Within r2SCAN+rVV10, rock-salt cobalt(II) oxide (#225) (remark: not the ground state) is found to have a V/N of 9.2 A^3/atom. In experiments on it, the volume is 9.65 Å³/atom (diffraction). Within MACE-MPA-0 (machine-learned potential), Zr$_{2}$SiN$_{4}$ (#74) is found to have a V/N of 12.0 A^3/atom. Within r²SCAN, Ba$_{2}$BiNbO$_{6}$ (#87) is found to have a V/N of 15.8 A^3/atom. cubic perovskite barium zirconate (biaxially strained by -1% in the (110) plane) was studied in AM05, where its V/N equals 14.6 A^3/atom. Experiment gives unstrained BaZrO3 (Pm-3m) a volume of 14.73 Å³/atom (diffraction).